Computed values

NbMo2Al in P42/mmc, (001) surface, another cut by r2SCAN → work function 3.9 eV
BaZn2(PO4)2 in P321 by LDA → density 4.03 g/cm³
TaBe2C2 in P-3m1 by r2SCAN → volume 9 Å³ per atom
tungsten sulfoselenide (WSeS) in P-3m1 by rev-vdW-DF2 → formation energy -0.7 eV per atom
Ba3CaBiI5 in Cmmm by vdW-DF-cx → net magnetic moment 0.0 μB per atom
GdLuNi4 in F-43m by r2SCAN → volume 15 Å³ per atom
MgZr3Te6 in R-3 by r2SCAN → shear modulus 27.2 GPa, Young's modulus 66 GPa
ScGa2 in Imma by r2SCAN → volume 18 Å³ per atom [lab value: volume = 18.06 Å³/atom (diffraction)]
Tl3Ac2Br15 in R32 by r2SCAN+rVV10 → volume 63 Å³ per atom
Li11Sr2N5 in Cmmm by HSE06 → calculated band gap 1.8 eV
Rb3AlP2 in Ibam by r2SCAN → net magnetic moment 0.0 μB per atom
Cs2SbIBr6 in Fm-3m by HSEsol → formation energy -1.0 eV per atom
Sc4Be3Ge4 in R3m by r2SCAN → net magnetic moment 0.0 μB per atom
Si7B6O23 in R3 by r2SCAN → density 2.04 g/cm³, energy above competing phases 37 meV/atom, cohesive energy 6.54 eV/atom
NaLiAl2Te4 in I4 by HSEsol → formation energy -0.8 eV per atom
Ca4FeO5 in R-3m by HSE06 → band gap by HSE06 3.34 eV
CsNaFe2O4 in R-3 by r2SCAN+U → density 4.05 g/cm³, energy above competing phases 84 meV/atom
CaTiF5 in C2/c by PBE → volume 15 Å³ per atom [lab value: volume = 14.94 Å³/atom (293 K, diffraction)]
LaLuWO6 in P2_1 by r2SCAN → net magnetic moment 0.0 μB per atom
NpNiB4 in I4/mmm by r2SCAN → density 9.30 g/cm³, energy above competing phases 387 meV/atom, cohesive energy 5.80 eV/atom, states at Fermi level 0.50 per eV per atom
Ba2MgF6 in I4/mmm by r2SCAN0 → net magnetic moment 0.0 μB per atom
RbAgAl2Se4 in P2 by r2SCAN+rVV10 → formation energy -1.0 eV per atom
guyanaite (chromium oxide hydroxide) in Pmn2_1 by r2SCAN+U → density 4.51 g/cm³, energy above competing phases -27 meV/atom [lab value: CrO(OH) (bracewellite, Pnma): density = 4.286 g/cm³ (X-ray density)]
Ti7Ag4 in I4/mmm by r2SCAN → volume 17 Å³ per atom